Computed values

| formula | symmetry | theory | remark | top zone-centre optical mode [cm-1] | expt. |
|---|---|---|---|---|---|
| Mg$_3$Y$_3$IrSi$_2$ | #189 | DFT (PBEsol) | without LO-TO splitting | 324 | - |
| LaNbO$_4$ | #13 | DFT (PBEsol) | without LO-TO splitting | 773 | LaNbO4 (C2/c): highest zone-centre phonon = 803 cm⁻¹ (at room temperature, by Raman spectroscopy, on a polycrystal) |